Calculated properties

TiZrMgO5 in Amm2, +3% shear, axes [100] and [010]; hybrid DFT (HSE06); theoretical smallest direct gap 4.851 eV
Tl12NFBr8 in P4/m, +4.5% shear, axes [001] and [100]; HSE06@PBE; theoretical smallest direct gap 1.701 eV
Ga2TeS in R-3m; DFT (PBEsol); density of states within about 0.2 eV of the Fermi energy 0.447 states/eV per atom; ⟨vF⟩ 8.082 10⁵ m/s
SiO2 in Fd-3m, +2.4% uniaxial strain along [111]; DFT (PBEsol); a 7.464 Å; ρ 1.921 g/cm³; mean nearest-neighbor separation 1.615 Å; shortest Si–neighbor distance in the first coordination shell 1.612 Å; longest Si–neighbour distance in the first coordination sphere 1.627 Å; average transverse strain -0.642 %; vs measured: unstrained SiO2 (high cristobalite, Fd-3m): a = 7.13 Å (high-temperature cubic phase); unstrained SiO2 (α-cristobalite (high-temperature form), Fd-3m): density = 2.22 g/cm³
hafnium silicate (HfSiO4) in P-6m2, (10-10) in-plane biaxial strain of -1%; DFT (PBEsol); atomic volume 22.8 Å³ per atom; vs measured: unstrained HfSiO4 (I41/amd): volume = 10.73 Å³/atom (diffraction)
Sn2CuCo in P-6m2; DFT-LDA; atomic volume 16.9 Å³ per atom
indium niobate (InNbO4) in P-4m2; DFT (PBEsol); ρ 6.742 g/cm³; mean nearest-neighbor separation 2.019 Å; a 3.504 Å; lattice parameter c 5.449 Å; ⟨d⟩ from the In site to its 4 NNs 2.087 Å
hafnium germanate (HfGeO4) in P21212; DFT (PBEsol); direction-averaged hole mass mh (harmonic mean) 1.539 m_e